Calculated properties

A two-dimensional structure of HfS2 was studied in r2SCAN meta-GGA (remark: without LO-TO splitting), where its highest zone-center phonon frequency equals 329 cm⁻¹.
Within PET-OMat-S (machine-learned potential), RuCuAl2 (space group P4/mmm, tetragonal) (-2% equibiaxial strain in (100)) (remark: without LO-TO splitting) is found to have a highest zone-center phonon frequency of 436 cm⁻¹.
Within GGA-PBEsol, ilmenite CdTiO3 (space group R-3, rhombohedral) (-1% equibiaxial strain in (0001)) (remark: without LO-TO splitting) is found to have a highest zone-center phonon frequency of 686 cm⁻¹. As measured, unstrained CdTiO3 (R-3) has a highest zone-centre phonon of 694 cm⁻¹ (powder, Raman spectroscopy).
Within r2SCAN meta-GGA, VMoN2 (space group P-3m1, trigonal) (remark: without LO-TO splitting) is found to have a highest zone-center phonon frequency of 621 cm⁻¹.
Cs2Se3 (space group Cmc21, orthorhombic) was studied in GGA-PBEsol (remark: without LO-TO splitting), where its highest zone-center phonon frequency equals 242 cm⁻¹.
Ge9Si (space group I-4m2) (+1.2% shear strain between [001] and [100]) was studied in PET-MAD-S 1.6 (machine-learned potential) (remark: without LO-TO splitting), where its highest zone-center phonon frequency equals 384 cm⁻¹.
Y2Sc3N5 (space group C2/m, monoclinic) was studied in MACE-MPA-0+D3(BJ) (machine-learned potential) (remark: without LO-TO splitting), where its highest zone-center phonon frequency equals 571 cm⁻¹.
NbNO5 (space group P4/nmm, tetragonal) was studied in MACE-MPA-0 (machine-learned potential) (remark: without LO-TO splitting), where its highest zone-center phonon frequency equals 977 cm⁻¹.